Crystal  Space group  Case  Theory  Remark  Result  experiment
Sb$_{4}$SeS$_{2}$  No. 166  -  LDA  -  B$_{0}$ 52 GPa  -
VPt$_{3}$Se$_{5}$Te$_{3}$  No. 156  -  HSE03  -  maximum local spin moment 1.985 Bohr magnetons  -
Mg$_{2}$CdPbSeTe$_{3}$  No. 6  -  HSE06  -  avg. NN distance at the Pb site (4 neighbors) 3.071 Å  -
CSe2  P-3m1  -  rVV10  -  V/N 17.6 Å³/atom  -
Ba2AlNbO6  Fm-3m  -  HSE06  -  cell length a 7.946 Å; ρ 6.493 g/cc; avg. NN distance r$_{NN}$ 2.144 Å  -
MnFePdNi5  Amm2  -  PBEsol  -  N(E) within ~0.2 eV of E$_{F}$ 0.718 states/eV per atom; DOS spin polarization near E$_{F}$ -38.04 %; modulus of rigidity (Hill average) 103.1 GPa; Young's modulus (Voigt–Reuss–Hill average) 266.2 GPa; maximum local spin moment 3.316 Bohr magnetons; polycrystalline Poisson's ratio ν (Hill average) 0.291  -
NbTe$_{2}$ (niobium(IV) telluride)  No. 187  uniaxially strained by -1% along [1$\bar{1}$00]  r²SCAN+D3(BJ)  -  V/N 26.5 Å³/atom  unstrained NbTe2 (C2/m): volume 26.20 Å³/atom (diffraction)
CGa$_{4}$Cl$_{6}$O  No. 160  -  r²SCAN+rVV10  -  ρ 2.901 g/cc; avg. NN distance r$_{NN}$ 1.990 Å; cell length a 12.16 Å; unit-cell edge length c 6.971 Å; average distance from the Ga site to its first coordination shell 2.240 Å  -
Pb2ZrTiO6  Pmm2  -  MACE-MPA-0 (machine-learned potential)  doubtful: it relaxed to a cell whose proportions differ from the given one's by over 8%; without LO-TO splitting  top zone-centre optical mode 739 cm^-1  -
Os3Pd4  C2/m  -  HSE12s  -  calculated band gap E$_{g}$ 0.00 eV  -
TaN  P63/mmc  -  LDA  doubtful: it includes the strain energy of another functional's geometry  formation enthalpy -1.51 eV per atom  TaN (phase not stated): formation enthalpy -252.3 kJ/mol (298 K)
AuTlI$_{4}$  No. 12  P = 0.5 GPa  r²SCAN  -  first-shell I bond distance (max.) 2.654 Å; ΔV/V$_{0}$ -4.327 %  -
Ni$_{6}$Cu$_{2}$SnPb$_{11}$  No. 6  -  HSE06  -  V/N 21.4 Å³/atom  -
orthorhombic Cd4Hg2SeSTe4  C222  -  HSE06  -  cell length a 6.398 Å; unit-cell parameter b 19.04 Å; unit-cell edge length c 6.399 Å; ρ 6.272 g/cc; avg. NN distance r$_{NN}$ 2.719 Å; shortest Se nearest-neighbour distance 2.707 Å  -
Pt3Ni  P4/mmm  +0.8% uniaxial strain along [001]  MS-B86bl  -  calculated band gap E$_{g}$ 0.00 eV  -
Fe2AsI  R3m  at 3 GPa  LDA  -  N(E) within ~0.2 eV of E$_{F}$ 1.044 states/eV per atom; average v$_{F}$ 1.493 10⁵ m/s; DOS spin polarization near E$_{F}$ 33.04 %; maximum local spin moment 1.922 Bohr magnetons  -